Computed values

- MgNi5 [Cmmm, orthorhombic]: PBEsol magnetization M 0.32 μB/atom
- MnFeNiGa [F-43m, cubic]: HSE06 magnetization M 1.83 μB/atom; vs measured: saturation moment per atom = 0.8625 μB (5 K, SQUID magnetometry)
- vanadium diselenide [Cmce, orthorhombic], atomically thin sheet, N = 4 layers: v2-sregTM magnetization M 0.33 μB/atom
- FeAuZn(100) surface [P4/nmm, tetragonal], 11.8-Å-thick slab: HSE12s magnetization M 1.03 μB/atom
- NiAu(001) surface [P4/nmm, tetragonal], 20.8-Å-thick slab: HSE06 magnetization M 0.36 μB/atom
- Pt5Ni7(001) surface [C2/m, monoclinic], 11.0-Å-thick slab: HISS (remark: doubtful: the cells may be in different spin or electronic states, so their differences needn't come from the stated change) magnetization M 0.75 μB/atom
- LiFeAl2O6 [C2/m], (010) surface, 8.4 Å film: r²SCAN+rVV10 (remark: not the ground state) magnetization M 0.30 μB/atom
- SrAgCrTe3(010) surface [P21/m, monoclinic], 8.4-Å-thick slab: HSE06 magnetization M 0.50 μB/atom
- Co3PtNi3(10-10) surface [P63/m, hexagonal], 11.5-Å-thick slab: r²SCAN+rVV10 magnetization M 1.25 μB/atom
- FeTaTe3 [P21/m, monoclinic], atomically thin sheet, N = 2 layers: rev-vdW-DF2 magnetization M 0.36 μB/atom
- Sr2NiF6 [P-3m1, trigonal]: mBJ magnetization M 0.22 μB/atom
- Rh2Co5Ni(11-20) surface [R3m, rhombohedral], 6.4-Å-thick slab: PBEsol magnetization M 1.35 μB/atom
- IrCoGa2 [P4/mmm], (110) surface, 8.3 Å film: r²SCAN magnetization M 0.17 μB/atom
- CoPt2Ni(11-20) surface [R-3m, rhombohedral], 6.7-Å-thick slab: HSE06 magnetization M 1.02 μB/atom
- Mn2ZnC, film, in (11-20) orientation,, with a thickness of about 8 Å, orientation given in the ordered crystal's own axes: PBEsol magnetization M 0.95 μB/atom
- KCrOsO6 [P312, trigonal]: HSEsol (remark: not the ground state) magnetization M 0.33 μB/atom
- MnAu8Cu2, (110) film, about 8 Å thick (on the ordered crystal's own axes), with Pd for the outermost Au: WC magnetization M 0.41 μB/atom
- Ba2Sr7, film, in (10-11) orientation,, approximately 10 Å thick, {811} in cubic notation, with europium replacing the outermost strontium: HISS magnetization M 0.84 μB/atom
- Ru3Co [P63/mmc], (10-10) surface, 9.1 Å film: PBEsol+SOC magnetization M 0.20 μB/atom
- Rb2AgVSe4(100) surface [Fddd, orthorhombic], 7.4-Å-thick slab: vdW-DF2 magnetization M 0.18 μB/atom
- ScCo2Sn [P4/mmm]: LDA magnetization M 0.18 μB/atom; vs measured: ScCo2Sn (Fm-3m): saturation moment per atom = 0.255 μB (at 4.2 or 5 K)
- FePdNi [I4mm, tetragonal]: PBEsol magnetization M 1.24 μB/atom
- MnFePdNi [P3m1], (11-20) surface, 7.7 Å film: r²SCAN magnetization M 1.97 μB/atom
- neptunium trichloride(0001) surface [P63/m, hexagonal], 4.2-Å-thick slab: LDA+U+SOC magnetization M 0.90 μB/atom
- Hf2VPt(110) surface [P4/mmm, tetragonal], 6.9-Å-thick slab: optB86b-vdW magnetization M 0.58 μB/atom
- Rh3Co3Ru2 [P2/m]: PBEsol magnetization M 0.39 μB/atom
- CrSnO4(100) surface [I-4m2, tetragonal], 7.6-Å-thick slab: BEEF-vdW magnetization M 0.33 μB/atom
- ErAgTe2 [P-421m], (001) surface, 9.4 Å film: HSE06 magnetization M 0.75 μB/atom
- ordered MnGaAl0.75In0.25 [Imm2, orthorhombic]: PBEsol magnetization M 0.44 μB/atom
- CrPd4 [I4/m]: PBEsol (remark: not the ground state) magnetization M 0.62 μB/atom
- Ca2RuAlO6 [Fm-3m, cubic]: PBEsol (remark: not the ground state) magnetization M 0.21 μB/atom
- perovskite InCrO3: vdW-DF2 (remark: not the ground state) magnetization M 0.60 μB/atom